DFT (r2SCAN) run on In3N2As (P3m1), sulfur-on-nitrogen substitution (site 1 of 2), 1 out of 8 finished: lattice parameter along the a axis = 3.835 Å, c lattice constant = 9.568 Å, ⟨d_NN⟩ (dopant site, 4-fold coordination) = 2.599 Å, ΔV_atom/V_atom = 5.365 %
DFT (r2SCAN) run on CsGaP (Immm), germanium-on-phosphorus substitution, 1 out of 10 finished: lattice parameter along the a axis = 3.890 Å, cell parameter along the b axis = 9.576 Å, c lattice constant = 10.78 Å, ⟨d_NN⟩ (dopant site, 2-fold coordination) = 2.365 Å, ΔV_atom/V_atom = 1.045 %
DFT (r2SCAN) run on Al6Ge5 (R-3c) finished: lattice parameter along the a axis = 11.46 Å, c lattice constant = 11.66 Å
DFT (r2SCAN) run on Ti2W3C2N3 (P3m1), sulfur-on-carbon substitution (next to 6 W), 1 out of 8 finished: lattice parameter along the a axis = 2.922 Å, c lattice constant = 14.12 Å, ⟨d_NN⟩ (dopant site, 6-fold coordination) = 2.294 Å, ΔV_atom/V_atom = 2.003 %
DFT (r2SCAN) run on TaAs2 (C2/m) finished: lattice parameter along the a axis = 9.366 Å, cell parameter along the b axis = 3.415 Å, c lattice constant = 7.802 Å [experimental value: a = 9.337, b = 3.385, c = 7.771 Å (monoclinic OsGe2-type, C2/m setting, powder XRD, on the paper's own axes)]
DFT (r2SCAN) run on ordered Ta0.5Nb0.5Co2 (P-6m2) finished: lattice parameter along the a axis = 4.783 Å, c lattice constant = 7.867 Å
DFT (r2SCAN) run on Y2Ag2Ga3 (C2/m) finished: lattice parameter along the a axis = 10.65 Å, cell parameter along the b axis = 4.390 Å, c lattice constant = 6.626 Å, calculated density = 7.110 g/cm3, mean nearest-neighbour distance = 2.724 Å, conventional unit cell angle β = 114.6 deg
DFT (r2SCAN) run on wurtzite MgTe finished: lattice parameter along the a axis = 4.573 Å, c lattice constant = 7.448 Å [experimental value: a = 4.54, c = 7.395 Å]
hybrid DFT (HSE06) run on ordered Hf0.5Ti0.5GeO4 (Imm2) finished: lattice parameter along the a axis = 6.382 Å, cell parameter along the b axis = 6.485 Å, c lattice constant = 5.999 Å, calculated density = 6.682 g/cm3, mean nearest-neighbour distance = 1.899 Å, mean interatomic distance between titanium and its 6 nearest neighbouring atoms = 1.960 Å
DFT (r2SCAN) run on CaLa3Fe4O12 (Pm) finished: lattice parameter along the a axis = 5.501 Å, cell parameter along the b axis = 7.783 Å, c lattice constant = 5.520 Å
DFT (r2SCAN) run on NaGeSb (P63mc), silicon-on-antimony substitution, 1 out of 8 finished: lattice parameter along the a axis = 4.046 Å, c lattice constant = 11.44 Å, ⟨d_NN⟩ (dopant site, 3-fold coordination) = 2.471 Å, ΔV_atom/V_atom = -2.812 %
DFT (PBEsol) run on AlB2-type YSi2 finished: lattice parameter along the a axis = 4.073 Å, c lattice constant = 3.887 Å [experimental value: a = 3.85, c = 4.14 Å (diffraction)]